Simulation summary

According to DFT-LDA, Ti2ZrPb3O9 [P4mm, #99] (+2.4% biaxial strain parallel to (100), zero out-of-plane strain) has a theoretical smallest direct gap of 2.704 eV. At the PBE+D3(BJ) level, BaNa2NBr [P4/mmm, #123] (+3% biaxial strain parallel to (110), zero out-of-plane strain) shows a theoretical band gap of 0.00 eV. According to DFT-LDA, rocksalt AgCl [Fm-3m, #225] (ε_biax = -1% in the (001) plane) has a lowest optical phonon at the zone centre (negative if imaginary) of 112.2 cm⁻¹, a mean electronic relative permittivity of 5.800, a long-wavelength refractive index (mean over directions) of 2.408 and a birefringence (extraordinary less ordinary index) of -0.037. Experimentally, unstrained AgCl (Fm-3m) has an electronic permittivity of 4 (table mostly at 300 K). Experimentally, unstrained AgCl (chlorargyrite, Fm-3m) has a refractive index of 2.071 (at 589 nm). At the DFT (PBEsol) level, In4Sb3P [P-43m, #215] (uniaxially strained by +1.5% along [110]) shows a lowest optical phonon at the zone centre (negative if imaginary) of 40.64 cm⁻¹. At the DFT (PBE) level, MnP-type FeAs [Pnma] (at 5 GPa) shows a volume of 13.1 Å³ per atom. In the lab, FeAs (Pnma) at ambient pressure shows a volume of 13.82 Å³/atom (diffraction). At the DFT-LDA level, Ga3In5Se8 [P3m1, #156] (remark: doubtful: it includes the strain energy of another functional's geometry) shows a formation energy of -0.48 eV per atom. According to DFT (r2SCAN), ScYO3 [R3c] (-1.5% uniaxial strain along [0001]) has a volume of 12.8 Å³ per atom. According to PET-OMat-S (machine-learned potential), InYN2 [C2/m, #12] (C2/m ordered phase) has a volume of 14.0 Å³ per atom. According to MACE-MPA-0 (machine-learned potential), ScTiSO6 [P312] has a volume of 10.3 Å³ per atom. According to AM05, Hf8C5 [R-3m] (remark: doubtful: it includes the strain energy of another functional's geometry) has a formation energy of -0.83 eV per atom. At the DFT-LDA level, InCdScO4 [R3m, #160] (under an applied pressure of 7.5 GPa) shows a theoretical smallest direct gap of 1.457 eV. According to vdW-DF2, Al3In5N8 [P1, #1] (remark: doubtful: it includes the strain energy of another functional's geometry) has an energy relative to the C2/m order with 50% unlike pairs of -443.1 meV/atom. At the DFT (PBE) level, TaMoCo2 [Cmmm] shows a formation energy of -0.04 eV per atom. According to DFT (PBE), AlGa3P2Sb2 [Amm2, #38] has an elastic Debye temperature of 323.4 K. At the DFT (PBEsol) level, wurtzite AlP [P6_3mc, #186] shows a shear modulus (Hill average) of 44.06 GPa, a Young's modulus (Hill average) of 113.1 GPa, an elastic constant C11 of 152.0 GPa, an elastic constant C12 of 61.26 GPa and an elastic constant C13 of 45.96 GPa. According to DFT (PBE), a freestanding sheet of MoNbS4 has an electron affinity of 5.83 eV. According to DFT (PBE), MnTm2S3Se [Cmc2_1, #36] has a volume of 21.6 Å³ per atom. According to SevenNet-0+D3(BJ) (machine-learned potential), YbNaS2 [R-3m, #166] (uniaxially strained by -1% along [0001]) (remark: doubtful: it relaxed to a cell whose proportions differ from the given one's by over 8%) has an energy relative to the unstrained cell of 0.039 meV/atom and a uniaxial stress, positive in tension of -0.052 GPa. According to DFT (PBEsol), CuNi4Co2Fe [Pmm2, #25] has a volume of 10.6 Å³ per atom. According to MACE-MPA-0 (machine-learned potential), BiKO2 [R-3m, #166] (constrained to the RbBiO2 lattice) has a shear modulus (Hill average) of 30.44 GPa, a Young's modulus (Hill average) of 76.13 GPa, an elastic constant C11 of 112.0 GPa, an elastic constant C12 of 33.48 GPa, an elastic constant C13 of 20.10 GPa and an elastic constant C33 of 91.18 GPa. At the rSCAN level, Li3SbTe4 [Pm-3m, #221] (remark: doubtful: it includes the strain energy of another functional's geometry) shows a formation energy of -0.33 eV per atom. According to PBE+U, CuGaSn2O6 [Pmm2] has a density of states within about 0.2 eV of the Fermi level of 0.111 states/eV per atom, a spin polarisation near the Fermi level of -72.65 % and a largest spin moment on one atom of 0.139 μB. At the DFT (PBE) level, Ti4LiKO8 [F-43m, #216] shows a density of states within about 0.4 eV of the Fermi level of 0.371 states/eV per atom. According to LDA (VWN), HfGeO4 [Cmmm, #65] has a mean electron effective mass of 0.34 electron masses.